{"compound": "Zn3InAlSe6", "space_group": "R3", "method": "HSE06 hybrid DFT", "computed band gap [eV]": 2.34}
{"compound": "barium calcium tungsten oxide (Ba2CaWO6)", "space_group": "C2/m, monoclinic", "method": "DD-RSH-CAM", "computed band gap [eV]": 5.39, "experimental value": "Ba2CaWO6 (I4/m): band gap 3.6 eV (powder, diffuse reflectance)"}
{"compound": "InTe2", "space_group": "P-3m1", "system": "+1% biaxial strain in the (10-10) plane, other dimensions held", "method": "HSE06 hybrid DFT", "computed band gap [eV]": 0.00}
{"compound": "C17H15AsO4", "space_group": "P1, triclinic", "method": "r2SCAN0", "computed band gap [eV]": 4.87}
{"compound": "TiAg", "space_group": "P4/mmm", "method": "DFT (PBEsol)", "computed band gap [eV]": 0.00}
{"compound": "Ba2La2O5", "space_group": "P2_1/c, monoclinic", "method": "DFT (PBEsol)", "computed band gap [eV]": 3.83}
{"compound": "WCrNi6", "space_group": "Pmm2, orthorhombic", "method": "HSE06 hybrid DFT", "computed band gap [eV]": 0.00}
{"compound": "CN", "space_group": "P63mc", "method": "vdW-DF-cx", "computed band gap [eV]": 0.00}
{"compound": "BaAl2ZrO6", "space_group": "P4/mmm, tetragonal", "method": "HSE06@PBE", "computed band gap [eV]": 3.58}
{"compound": "SnBeS2", "space_group": "R-3m, rhombohedral", "system": "at a pressure of 1.5 GPa", "method": "DFT (PBEsol)", "computed band gap [eV]": 0.00}
{"compound": "SrPd2O6", "space_group": "P-31m, trigonal", "method": "rSCAN", "computed band gap [eV]": 0.00}
{"compound": "MgGeTeO6", "space_group": "P312, trigonal", "method": "MN15", "computed band gap [eV]": 6.80}
{"compound": "RbBeP", "space_group": "P6_3/mmc, hexagonal", "method": "DFT (PBEsol)", "computed band gap [eV]": 0.72}
{"compound": "SrNi3O4", "space_group": "P4/mmm", "method": "HSE06 hybrid DFT", "remark": "doubtful", "computed band gap [eV]": 1.16}
{"compound": "BaCu2Si", "space_group": "P6_3/mmc, hexagonal", "method": "DFT-LDA", "computed band gap [eV]": 0.00}
{"compound": "CuIn2Bi", "space_group": "R3m, rhombohedral", "system": "at a pressure of 6 GPa", "method": "HSE06 hybrid DFT", "computed band gap [eV]": 0.00}
{"compound": "NiSi", "space_group": "Pmmn", "system": "+3.6% shear strain between [100] and [001]", "method": "r2SCAN meta-GGA", "computed band gap [eV]": 0.00, "experimental value": "unstrained NiSi (Pnma): band gap 0 eV (a metal, no gap)"}
{"compound": "HfSn4S4Se6", "space_group": "P3m1, trigonal", "system": "biaxially strained by -1% in the (0001) plane", "method": "HSE06+D3(BJ)", "computed band gap [eV]": 1.13}
{"compound": "MnFe2Al", "space_group": "P4/mmm, tetragonal", "method": "HISS", "computed band gap [eV]": 0.00}
{"compound": "SrPbH2O2ClBr", "space_group": "P3m1, trigonal", "system": "+0.8% uniaxial deformation along [11-20]", "method": "HSE06 hybrid DFT", "computed band gap [eV]": 4.10}
{"compound": "EuHg2", "space_group": "P6/mmm, hexagonal", "method": "N12", "computed band gap [eV]": 0.00}
{"compound": "AsAl3N3Sb", "space_group": "Cm, monoclinic", "system": "lattice parameters set to InAl3N3Sb values", "method": "r2SCAN-L", "computed band gap [eV]": 0.00}
{"compound": "In2Ga2STe5", "space_group": "Cm, monoclinic", "system": "biaxially strained by +3% in the (100) plane", "method": "DFT (PBEsol)", "computed band gap [eV]": 0.00}
{"compound": "YZnPb", "space_group": "P6_3/mmc, hexagonal", "system": "biaxially strained by -2.25% in the (11-20) plane, cell otherwise fixed", "method": "WC", "computed band gap [eV]": 0.00}
{"compound": "Zr2RuGe2", "space_group": "P4/mbm, tetragonal", "system": "+1% strain along [110], no Poisson relaxation", "method": "r2SCAN meta-GGA", "computed band gap [eV]": 0.00}
{"compound": "La2AsPO8", "space_group": "I-4, tetragonal", "method": "HSE06 hybrid DFT", "computed band gap [eV]": 6.48}
{"compound": "Si3TeO8", "space_group": "C2, monoclinic", "system": "lattice parameters set to TeSe3O8 values", "method": "r2SCAN meta-GGA", "computed band gap [eV]": 3.35}
{"compound": "Cd6S4SeTe", "space_group": "Cm", "method": "r2SCAN+rVV10", "computed band gap [eV]": 0.71}
{"compound": "Fe3C2", "space_group": "Cmcm, orthorhombic", "method": "HISS", "remark": "doubtful: the cell isn't fully relaxed", "computed band gap [eV]": 0.00}
{"compound": "BaZrGeO5", "space_group": "C2/c", "method": "N12-SX", "computed band gap [eV]": 5.56}
{"compound": "C2HCl5", "space_group": "Pnma, orthorhombic", "system": "at a pressure of 2 GPa", "method": "r2SCAN+D4", "computed band gap [eV]": 4.72}
{"compound": "Ta8Ru3Cd", "space_group": "P4/mmm, tetragonal", "method": "r2SCAN meta-GGA", "computed band gap [eV]": 0.00}